Task: estimate the r2SCAN+U result for V3Fe2CuO12 (P-1).
Answer: formation enthalpy -1.86 eV atom⁻¹

Q: What does r2SCAN give for In4HgTe3 (P2/c)?
A: The phonon-limited resistivity at 300 K along the most conductive direction (r2SCAN) is 112.99 μΩ·cm.

Task: estimate the r2SCAN result for Sc7Ni2Te2 (Imm2) (remark: the magnetic order is undecided).
Answer: largest atom-resolved magnetic moment 0.09 μB, magnetization 0.04 T, absolute spin polarisation at the Fermi level 8 % and FM stabilisation energy against the most favourable competing order 1 meV per magnetic atom

Q: What does r2SCAN give for Al2Ag2Te3S (C2)?
A: The r2SCAN Boltzmann-transport lattice thermal conductivity κl along the best-conducting direction at 300 K is 1.24 W m-1 K-1.

Q: What does r2SCAN+rVV10 give for Zr3AsTe3 (R3m)?
A: The largest atom-resolved magnetic moment is 0.16 μB, the magnetization is 0.03 T, the absolute spin polarisation at the Fermi level is 8 % and the FM stabilisation energy against the most favourable competing order is 5 meV per magnetic atom.

Task: estimate the Meep, on r2SCAN result for IrZrPr (Pnma).
Answer: contrast of the reticle's dense line/space pattern 92.0 % and mask ΔBF between two pitches 12.5 nm

Q: What does r2SCAN give for Ti3Ba2O8 (P4bm)?
A: The formation enthalpy is -3.31 eV atom⁻¹.

Task: estimate the r2SCAN result for CaLiN (Pnma).
Answer: magnetization M 0.00 μB/atom

Task: estimate the HSE06 result for Zn4CdSe4S (R3m).
Answer: atomic volume 23.6 Å³ per atom

Q: What does Boltzmann equation in r2SCAN give for Cd3MnTe4 (I-42m) (temperature: 300)?
A: The mean fractional phonon linewidth at T = 300 K from r²SCAN Boltzmann transport calculations is 1.95 % and the wave-like tunneling fraction of the lattice thermal conductivity at 300 K from the Boltzmann transport equation with r2SCAN is 1.82 %.

Q: What does AMSET without the carriers' screening of phonons (r2SCAN's bands fitted to HSE06's, with spin-orbit coupling) give for SnAu2BaS4 (I222)?
A: The μe (AMSET, 900 K) is 8 cm²/(V s), the peak n-type thermoelectric power factor S²σ at 900 K from AMSET is 2.1 μW/(cm K²), the AMSET thermopower at n = 10¹⁹ cm⁻³ and T = 900 K is -328 uV/K, the peak dimensionless figure of merit for electron carriers at 900 K with an assumed phonon thermal conductivity κph is 0.18, the second-best-axis μn at 900 K computed with AMSET is 7 cm²/(V s) and the Fröhlich scattering rate for electrons in the pristine material at 900 K is 408.5 per ps.

Q: What does r2SCAN give for AlCd2CuS4 (I-4)?
A: The mass density is 4.27 g/cc, the energy above the convex hull of competing phases is 7 meV per atom and the atomization energy per atom is 3.56 eV atom⁻¹.

Experimentally, MoN (phase not stated) has a work function of 5.33 eV (capacitor top electrode material).
Q: What does r2SCAN give for a (10-10) slab of molybdenum mononitride (MoN) (P63/mmc)?
A: The vacuum work function is 4.82 eV.

Q: What does Boltzmann equation in r2SCAN give for PbBaTeO6 (P312)?
A: The wave-like tunneling fraction of the lattice thermal conductivity at 300 K from the Boltzmann transport equation with r2SCAN is 3.07 %, the κL,max/κL,min at 300 K (r2SCAN, BTE) is 1.61, the 300 K lattice thermal conductivity (LTC) in the lowest-κ direction from r2SCAN Boltzmann transport calculations is 2.74 W m-1 K-1, the mean fractional phonon linewidth at T = 300 K from r²SCAN Boltzmann transport calculations is 1.72 % and the average κL (r2SCAN, 300 K) is 3.86 W m-1 K-1.

Q: What does r2SCAN give for AlLa3Te6 (Cmc21)?
A: The magnetization M is 0.00 μB/atom.

Measurements on TiS (P63/mmc) find a volume of 15.18 Å³/atom (diffraction).
Task: estimate the PBEsol result for NiAs-type titanium monosulphide.
Answer: atomic volume 14.3 Å³ per atom

Task: estimate the PBEsol result for Sc4CP2 (Pbam).
Answer: magnetization M 0.00 μB/atom

Q: What does r2SCAN give for CdPd3Zr2 (P4/mmm)?
A: The magnetization M is 0.00 μB/atom.

Q: What does r2SCAN give for Sr3Ni4As4 (Immm)?
A: The atomic volume is 19.4 Å³ per atom.

Task: estimate the r2SCAN result for a (01-15) slab of RuTa4 (R-3m).
Answer: vacuum work function 4.67 eV

Q: What does r2SCAN give for Ru3Tc (P63/mmc)?
A: The atomic volume is 13.6 Å³ per atom.

Task: estimate the r2SCAN result for a (114) slab of Ga3RhYGe (I4/mmm).
Answer: E_surf 0.77 J/m²

Task: estimate the HSE06 with independent particles result for CsGdSe4 (P4/nbm).
Answer: electronic dielectric constant ε∞ (HSE06, IPA) 6.22 and linear absorption coefficient at a wavelength of 193 nm from HSE06 hybrid-functional bands 92.43 per μm

Q: What does HSE06, intrinsic part, bands filled at 300 K give for mitrofanovite Pt3Te4?
A: The spin Hall conductivity (HSE06) is 121 ħ/e S/cm and the HSE06 spin Hall conductivity with spin polarization parallel to the spin current is 125 ħ/e S/cm.